r2SCAN meta-GGA run on CuCr2Se4 in Fd-3m finished: density of states within about 0.4 eV of the Fermi level = 0.284 states/eV per atom, spin polarisation near the Fermi level = 52.64 %, largest spin moment on one atom = 2.977 μB [expt.: ordered moment = 2.64 μB (for Cr, by polarised neutron diffraction, on a single crystal)]
DFT-LDA run on monoclinic Nb2TiVO8 in Cm, uniaxial strain ε = +1.5% along [001] finished: density of states within about 0.4 eV of the Fermi level = 0.442 states/eV per atom, spin polarisation near the Fermi level = 46.71 %, largest spin moment on one atom = 1.235 μB, energy relative to the unstrained cell = 1.517 meV/atom, uniaxial stress, positive in tension = 2.682 GPa
r2SCAN meta-GGA run on Hf3TiN4 in P21/m, +2.4% biaxial strain in the (100) plane finished: density of states within about 0.4 eV of the Fermi level = 0.330 states/eV per atom, energy relative to the unstrained cell = 20.82 meV/atom, mean in-plane stress, positive in tension = 12.24 GPa
r2SCAN meta-GGA run on Pd3As in I-4, -2% biaxial strain in the (001) plane finished: density of states within about 0.4 eV of the Fermi level = 0.408 states/eV per atom, energy relative to the unstrained cell = 4.713 meV/atom, mean in-plane stress, positive in tension = -2.474 GPa
DFT (PBEsol) run on trigonal Lu2ScCd9 in P-3m1 finished: density of states within about 0.4 eV of the Fermi level = 0.720 states/eV per atom
DFT (PBEsol) run on monoclinic Ti4CoNi3Si4 in Pm, +2% (001) biaxial strain finished: density of states within about 0.4 eV of the Fermi level = 0.676 states/eV per atom
DFT-LDA run on BaHfNi4Al6 in P6/mmm, +2.4% biaxial strain in the (0001) plane finished: density of states within about 0.4 eV of the Fermi level = 0.638 states/eV per atom
DFT (PBE) run on Sn5Si7 in P3m1, on the lattice of Ge5Si7 finished: density of states within about 0.4 eV of the Fermi level = 0.157 states/eV per atom
PW91 run on rhombohedral HfWC2 in R-3m finished: density of states within about 0.4 eV of the Fermi level = 0.285 states/eV per atom
DFT-LDA run on Pb3SiS8 in R-3m finished: density of states within about 0.4 eV of the Fermi level = 0.336 states/eV per atom
DFT (PBE) run on IrPt7Si8 in Pm, -1.5% biaxial strain in the (100) plane finished: density of states within about 0.4 eV of the Fermi level = 0.239 states/eV per atom, energy relative to the unstrained cell = 6.738 meV/atom, mean in-plane stress, positive in tension = -4.887 GPa
r2SCAN meta-GGA run on Ba3ZrRu2O9 in P-3m1 finished: density of states within about 0.4 eV of the Fermi level = 0.164 states/eV per atom, spin polarisation near the Fermi level = -90.19 %, largest spin moment on one atom = 1.113 μB
DFT-LDA run on cubic ZnMn2Te4 in Fd-3m finished: density of states within about 0.4 eV of the Fermi level = 0.645 states/eV per atom, spin polarisation near the Fermi level = 8.56 %, largest spin moment on one atom = 3.699 μB
DFT (PBEsol) run on orthorhombic TiVW2N2 in C222_1, -3% (001) biaxial strain finished: density of states within about 0.4 eV of the Fermi level = 0.421 states/eV per atom
DFT (PBE) run on monoclinic Co3NiSi4 in P2_1, +3% (100) biaxial strain (remark: doubtful: the average over energy may be far from the value at the Fermi level itself, and can even change the other way) finished: density of states within about 0.4 eV of the Fermi level = 0.392 states/eV per atom
PBE+D3(BJ) run on tetragonal CdSn3Cu2O6 in P4mm, -1.5% (001) biaxial strain finished: density of states within about 0.4 eV of the Fermi level = 0.237 states/eV per atom, spin polarisation near the Fermi level = -2.34 %, energy relative to the unstrained cell = 4.387 meV/atom, mean in-plane stress, positive in tension = -3.242 GPa
r2SCAN+rVV10 run on trigonal CoAg3Cu2Sn6 in P-3m1, uniaxial strain ∥ [11-20]: +3%, transverse dimensions constant finished: density of states within about 0.4 eV of the Fermi level = 0.444 states/eV per atom
DFT (PBE) run on cubic GeFe2O4 in Fd-3m, uniaxial strain ε = -1.6% along [111] finished: density of states within about 0.4 eV of the Fermi level = 0.482 states/eV per atom, spin polarisation near the Fermi level = -98.96 %, largest spin moment on one atom = 3.586 μB, energy relative to the unstrained cell = 0.973 meV/atom, uniaxial stress, positive in tension = -1.836 GPa [expt.: GeFe2O4 (Fd-3m): ordered moment = 3 μB (for Fe, give or take 0.1, in a non-coplanar order with six propagation vectors, by neutron diffraction, on a single crystal)]
r2SCAN+rVV10 run on orthorhombic AlB3As4 in Imm2, under 1.5 GPa pressure (remark: doubtful: the average over energy may be far from the value at the Fermi level itself, and can even change the other way) finished: density of states within about 0.4 eV of the Fermi level = 0.139 states/eV per atom
PW91 run on orthorhombic TaGe2 in Pnma finished: density of states within about 0.4 eV of the Fermi level = 0.465 states/eV per atom
DFT (PBEsol) run on tetragonal CrFe4B2Si in I4/mcm finished: density of states within about 0.4 eV of the Fermi level = 0.966 states/eV per atom, spin polarisation near the Fermi level = -15.05 %, largest spin moment on one atom = 1.329 μB
DFT-LDA run on monoclinic CuIn2Al3O8 in Cm, (001) in-plane biaxial strain of -1.5%, no out-of-plane cell relaxation finished: density of states within about 0.4 eV of the Fermi level = 0.097 states/eV per atom, energy relative to the unstrained cell = 6.918 meV/atom, mean in-plane stress, positive in tension = -6.660 GPa
DFT (PBEsol) run on Ta2W3VC6 in Cm finished: density of states within about 0.4 eV of the Fermi level = 0.534 states/eV per atom
rev-vdW-DF2 run on trigonal PbGe5C2 in P3m1, under 1 GPa pressure finished: density of states within about 0.4 eV of the Fermi level = 0.200 states/eV per atom
PBE+D3(BJ) run on trigonal MoReS4 in P-3m1, under 4 GPa pressure (remark: doubtful) finished: density of states within about 0.4 eV of the Fermi level = 0.431 states/eV per atom
DFT (PBE) run on hexagonal TaVN2 in P-6, +2% (0001) biaxial strain finished: density of states within about 0.4 eV of the Fermi level = 0.244 states/eV per atom, energy relative to the unstrained cell = 16.36 meV/atom, mean in-plane stress, positive in tension = 12.26 GPa
SCAN run on cubic Fe3GaB in Pm-3m, ferromagnetic order finished: density of states within about 0.4 eV of the Fermi level = 0.794 states/eV per atom, spin polarisation near the Fermi level = -51.24 %, largest spin moment on one atom = 2.177 μB
r2SCAN meta-GGA run on ZrTa2C3 in Immm finished: density of states within about 0.4 eV of the Fermi level = 0.271 states/eV per atom
DFT (PBEsol) run on monoclinic Hf2TiNiSi8 in Pm finished: density of states within about 0.4 eV of the Fermi level = 0.282 states/eV per atom
SCAN run on trigonal W2Re2S5Se3 in P3m1 finished: density of states within about 0.4 eV of the Fermi level = 0.350 states/eV per atom
r2SCAN+SOC run on orthorhombic MoTaSi2 in Pmm2, under 2.5 GPa pressure finished: density of states within about 0.4 eV of the Fermi level = 0.518 states/eV per atom
r2SCAN+rVV10 run on trigonal TaWSe4 in P-3m1, (0001) in-plane biaxial strain of +1%, no out-of-plane cell relaxation finished: density of states within about 0.4 eV of the Fermi level = 0.341 states/eV per atom